Computed values

* Be2SnGeP4 in I-4, #82, ε_biax = -1.5% in the (001) plane, all other strains zero: HSE06 hybrid DFT lowest ω_opt(Γ) (< 0 if imaginary) 120.4 cm^-1
* CuAgGeS2Te in Cm, #8, under biaxial strain of -1.5% in the (010) plane: mBJ calculated bandgap 0.71 eV
* barium platinate in C2/m, #12: DFT (PBEsol) ω_max(Γ) of the simulation cell 605.2 cm^-1
* In6NPSb4 in Pmm2, #25: r2SCAN meta-GGA unit cell dimension a 4.366 Å, b 13.26 Å, lattice parameter c 6.110 Å, density 5.733 g cm⁻³, average nearest-neighbor distance 2.528 Å, average In nearest-neighbor distance 2.405 Å
* CdI2-type hafnium diselenide: HSE06+D3(BJ) calculated lowest direct band-gap energy E_dir 2.240 eV; vs measured: smallest direct gap = 2.02 eV (1T, reflectivity)
* silver iodate in R3m, #160: r2SCAN meta-GGA density 5.357 g cm⁻³, average nearest-neighbor distance 1.945 Å, unit cell dimension a 5.973 Å, lattice parameter c 8.510 Å, mean bond length between the Ag site and its 12 nearest neighbours 3.109 Å; vs measured: AgIO3 (orthorhombic, Pca21): density = 5.89 g/cm³
* ZrIrCu in Cmcm: PET-OMAD-S (machine-learned potential) formation enthalpy -0.59 eV/atom
* MgZnSe2 in P3m1: DFT (PBEsol) θ_D from elastic constants 245.9 K
* Zn4Pb2Se4TeS in Cm: r2SCAN meta-GGA (remark: without LO-TO splitting) highest optical phonon frequency at Γ 333 cm^-1
* NbMo5 in P4/mmm: DFT (PBEsol) bulk modulus 264 GPa
* LiTlZrF6 in P312, -3% biaxial strain in the (0001) plane: PBEsol0 calculated bandgap 7.32 eV
* CsK3Cl4 in Cmmm: HSE06 hybrid DFT volume per atom 34.9 A^3/atom
* LiSb3O4Cl2 in Amm2, #38, under biaxial strain of +2% in the (100) plane: MACE-MPA-0 (machine-learned potential) (remark: without LO-TO splitting) highest optical phonon frequency at Γ 550 cm^-1
* SnGeP2 in I-42d, #122: DFT (PBEsol) (remark: doubtful: the cell is unstable against strain in DFT) elastic modulus C11 95.16 GPa, elastic modulus C12 49.80 GPa, elastic modulus C13 34.02 GPa, elastic modulus C33 38.70 GPa, elastic modulus C44 19.61 GPa
* thallium bismuth telluride in R3m, #160: HSE06 hybrid DFT lowest ω_opt(Γ) (< 0 if imaginary) 36.36 cm^-1
* Cu2ScAlS4 in I-42m, #121: HSE06 hybrid DFT volume per atom 19.9 A^3/atom
* Cd5S4Se in I-4, #82: PET-OMAD-S (machine-learned potential) volume per atom 25.4 A^3/atom
* Cu2ZnSiSe2Te2 in Fmm2, #42: DFT-LDA (remark: without LO-TO splitting) highest optical phonon frequency at Γ 373 cm^-1
* K2Na2TiTe4 in C222, #21, under biaxial strain of +2% in the (100) plane: r2SCAN meta-GGA strain energy per atom 1.430 meV/atom, direction-averaged in-plane stress σ_ip (positive for tension) 0.277 GPa
* V5Mo in P-3m1, #164, ε_biax = +2.4% in the (0001) plane, all other strains zero: HSE06 hybrid DFT (remark: without LO-TO splitting) highest optical phonon frequency at Γ 274 cm^-1
* C16 Zr2Ni in I4/mcm, +1.5% uniaxial strain along [110]: DFT (PBEsol) (remark: without LO-TO splitting) highest optical phonon frequency at Γ 227 cm^-1
* NiAlGe in F-43m, #216, +1.6% [110] uniaxial strain: HSE06 hybrid DFT near-Fermi-level density of states (DOS, window half-width ≈ 0.2 eV) 0.271 states/eV per atom, mean Fermi speed 11.08 10⁵ m/s, strain energy per atom 1.265 meV/atom, uniaxial stress (+ tensile, − compressive) 2.359 GPa
* CsLi2Sb in R-3m, #166: DFT (PBEsol) lowest ω_opt(Γ) (< 0 if imaginary) 33.43 cm^-1, lattice thermal conductivity at 300 K, averaged over x, y and z 1.139 W m-1 K-1, basal-plane (⊥ c) lattice thermal conductivity at T = 300 K 1.493 W m-1 K-1, c-axis component of the lattice thermal conductivity tensor at 300 K 0.431 W m-1 K-1, average κ_L at 300 K (isotopically pure) 1.172 W m-1 K-1
* Ca2Mg4Te5S in C2/m, #12: GAM volume per atom 28.2 A^3/atom